Calculated properties

Formula	Symmetry	Case	Method	Result	measured
Ac5Ge8	C2/c	-	DFT-HSE06	D_calc 7.83 g/cm³; energy relative to competing phases 7 meV/atom	-
Hg2SeS4	C2	-	DFT-HSE06	calculated electronic band gap 2.3 eV	-
RuFeNi3ZnO8	R3m	-	r²SCAN+U	compression modulus 178 GPa	-
double perovskite WMgSr2O6	I4/m	-	DFT-r2SCAN	total magnetic moment per atom 0.0 μ_B/atom	-
FeMoF6	Pmn21	-	r²SCAN+U	total magnetic moment per atom 0.0 μ_B/atom	-
delta-YH2	Fm-3m	-	DFT-r2SCAN	compression modulus 85 GPa	bulk modulus 85.34 GPa (polycrystal, resonant ultrasound spectroscopy)
cubic SrF2	Fm-3m	-	diffusion Monte Carlo on cohesion (with LDA's fixed nodes, against r²SCAN)	DMC correction to E_coh -0.01 eV per atom	-
YB6	Pm-3m	-	DFT-r2SCAN	shear modulus G 86 GPa; E-modulus 223 GPa	Young's modulus 383 GPa
SiAs2S5	R-3m	-	r²SCAN+rVV10	total magnetic moment per atom 0.0 μ_B/atom	-
AlMn2AgTe4	C2	-	DFT-HSE06	calculated electronic band gap 1.7 eV	-
Ra2SiO4	C2/c	-	DFT-r2SCAN	compression modulus 69 GPa	-
Re3Tl2Cl18	P1	-	DFT-HSE06	calculated electronic band gap 1.1 eV	-
NbGe2	Fddd	no spin	DFT-r2SCAN	atomic volume 16 Å³/atom	-
Ga2Ni2O5	C2/m	-	r²SCAN+U	D_calc 6.26 g/cm³; energy relative to competing phases 21 meV/atom	-
Ba3P2F4	C2221	-	DFT-r2SCAN	calculated electronic band gap 0.8 eV	-
WTiAg2O6	Imma	treated as non-magnetic	DFT-r2SCAN	calculated electronic band gap 0.9 eV	-